Calculated properties

| Formula | Symmetry | System | Theory | Remark | Result | measured |
|---|---|---|---|---|---|---|
| IrRhIn2 | P4/mmm, tetragonal | - | TM | - | average DOS within approximately ±0.4 eV of the Fermi level 0.439 states/eV per atom | - |
| In2S3 | - | substitutional As on the S site (As_S) (site 3 of 3) in a sheet, substituted fraction x = 1/12 | HSE06 hybrid DFT | doubtful | CBM depth below vacuum 5.06 eV | - |
| orthorhombic PtSi | Pnma | (110) surface, 9.1 Å film | r²SCAN+SOC | - | electron work function 4.89 eV | PtSi (Pnma): work function 4.97 eV |
| Pb2TiNbO6 | P4/mmm, tetragonal | - | r2SCAN meta-GGA | - | average DOS within approximately ±0.4 eV of the Fermi level 0.266 states/eV per atom | - |
| BaSrNiO4 | Cmcm, orthorhombic | - | r2SCAN meta-GGA | doubtful: the cells may be in different spin or electronic states, so their differences needn't come from the stated change | total magnetic moment per atom 0.00 μB/atom | - |
| Ag2Cu2TiS4 | I-42m, tetragonal | substitutional P on the S site (P_S), substituted fraction x = 1/16 | r²SCAN+D3(BJ)-ATM | - | net μ_spin per cell 1 μ_B; maximum site-projected spin moment 0.149 μ_B | - |
| MgZr2N | R3m, rhombohedral | (11-20) face, 4.9-Å-thick slab | r²SCAN+rVV10 | - | γ_surf 1.86 J m⁻² | - |
| ScCu9Al2 | C2/m, monoclinic | neutral interstitial O atom (O_i), 36-atom supercell, elemental reference states | SevenNet-l3i5 (machine-learned potential) | - | defect formation enthalpy ΔHf -2.40 eV | - |
| MgRh3In2 | P4/mmm, tetragonal | substitutional Pb on the In site (Pb_In), substituted fraction x = 1/8 | r2SCAN meta-GGA | doubtful: the average over energy may be far from the value at the Fermi level itself, and can even change the other way | average DOS within approximately ±0.4 eV of the Fermi level 0.283 states/eV per atom | - |
| GaSe | Cm | - | r²SCAN+D3(BJ) | - | average volume per atom 24.5 Å^3/atom | GaSe (P63/mmc): volume 24.13 Å³/atom (diffraction) |
| Pt4Au4MgAg7 | R3m, rhombohedral | - | DFT (PBEsol) | - | computed electronic band gap 0.00 eV | - |
| MgRh2PdB | P4/mmm, tetragonal | neutral antisite Mg on the Rh sublattice (Mg_Rh), 30-atom supercell, elemental reference states | MACE-MPA-0 (machine-learned potential) | - | defect formation enthalpy ΔHf 0.16 eV | - |
| NbMn8Ru3 | P3m1, trigonal | neutral vacancy on the Ru sublattice (V_Ru) (next to 12 Mn, 3 Nb and 1 Ru), 36-site supercell | r2SCAN meta-GGA | - | mean radial shift ⟨Δr⟩ of the defect's first neighbours (negative if inward) -0.007 Å; maximum host-atom displacement Δr_max 0.067 Å | - |
| Mn3FeNi2 | P4/mmm, tetragonal | (110) face, 8.1-Å-thick slab | DFT (PBEsol) | doubtful | γ_surf 2.21 J m⁻² | - |
| Sc2InGaN4 | R3m | - | r2SCAN meta-GGA | - | cell parameter a 3.174 Å; c-axis length 30.78 Å | - |
| Na2LiIrCl6 | R3 | Cd substituting for Na (site 1 of 2), 1 in 8 | DD-r²SCANH | - | computed largest gap near EF 3.366 eV; computed energy of the lowest unoccupied state relative to the highest occupied state 1.999 eV; net μ_spin per cell 1 μ_B; maximum site-projected spin moment 0.272 μ_B | - |